## W2MoS5Se (space group Cm), sheet, 1 layer
PET-MAD-S 1.6+D3(BJ) (machine-learned potential) results
energy of formation: -0.9 eV per atom

## HfZnO3 (space group R32)
MACE-MPA-0 (machine-learned potential) results
energy of formation: -2.8 eV per atom

## CdHgI4 (space group P-4m2)
r2SCAN+D3(BJ) results
energy of formation: -0.8 eV per atom

## Au4N3Br2Cl (space group C2, monoclinic)
SCAN results
remark: doubtful: it includes the strain energy of another functional's geometry
energy of formation: 0.8 eV per atom

## LiSi2N3 (space group Cmc2_1, orthorhombic)
r2SCAN+D3(BJ) results
energy of formation: -1.4 eV per atom

## WZ AlAs
rSCAN results
remark: doubtful: it includes the strain energy of another functional's geometry
energy of formation: -0.6 eV per atom
observed: AlAs (cubic, F-43m): formation enthalpy -116.3 kJ/mol (298 K)

## MoRu2Al (space group Fm-3m, cubic)
DFT (PBEsol) results
energy of formation: -0.3 eV per atom

## ordered NbAs0.75P0.25 (space group C2, monoclinic)
PET-MAD-S 1.6 (machine-learned potential) results
energy of formation: -0.9 eV per atom

## Tl2VCS (space group P-6m2)
PET-OMat-S (machine-learned potential) results
energy of formation: 0.3 eV per atom

## Sc2Ni2SnTe (space group R3m, rhombohedral)
DFT (PBEsol) results
energy of formation: -0.9 eV per atom

## MoTe2 (space group P2_1/m, monoclinic)
DFT-LDA results
remark: doubtful: it includes the strain energy of another functional's geometry
energy of formation: -0.2 eV per atom
observed: formation enthalpy -84 kJ/mol (powder, 298.15 K, quoted from O'Hare and Hope)

## MoSnSi (space group P3212)
DFT-LDA results
remark: doubtful: it includes the strain energy of another functional's geometry
energy of formation: -0.1 eV per atom

## Nb3WS4Te4 (space group R3m, rhombohedral)
r2SCAN+D3(BJ)-ATM results
remark: doubtful: it includes the strain energy of another functional's geometry
energy of formation: -0.8 eV per atom

## BiSbSe3 (space group R3m, rhombohedral)
r2SCAN+D3(BJ) results
remark: doubtful: it includes the strain energy of another functional's geometry
energy of formation: -0.4 eV per atom

## ZrHf2SiO8 (space group Pmmm, orthorhombic)
r2SCAN meta-GGA results
energy of formation: -3.3 eV per atom

## Sr2GaTaO6 (space group I4/m, tetragonal)
SCAN results
remark: doubtful: it includes the strain energy of another functional's geometry
energy of formation: -3.1 eV per atom

## ordered InP0.5Sb0.5 (space group P3m1, trigonal)
DFT (PBE) results
remark: doubtful: it includes the strain energy of another functional's geometry
energy of formation: -0.1 eV per atom

## alpha-PbO (space group P4/nmm, tetragonal), freestanding sheet, 1 layer
SevenNet-0 (machine-learned potential) results
remark: doubtful: it includes the strain energy of another functional's geometry
energy of formation: -1.1 eV per atom

## VRu2IrO8 (space group Pm)
DFT-LDA results
energy of formation: -1.6 eV per atom

## IrSn4 (space group Ccce)
rev-vdW-DF2 results
remark: doubtful: it includes the strain energy of another functional's geometry
energy of formation: 0.0 eV per atom

## Y2GeSiO7 (space group Cm, monoclinic)
r2SCAN meta-GGA results
remark: doubtful: it includes the strain energy of another functional's geometry
energy of formation: -3.2 eV per atom

## SrTe2O6 (space group Cmcm, orthorhombic)
DFT (PBEsol) results
energy of formation: -1.5 eV per atom

## PtSeTe (space group P3m1, trigonal)
MACE-MPA-0 (machine-learned potential) results
remark: doubtful: it includes the strain energy of another functional's geometry
energy of formation: -0.4 eV per atom

## KFeCl3 (space group Pnma, orthorhombic)
PET-OMat-S (machine-learned potential) results
energy of formation: -1.4 eV per atom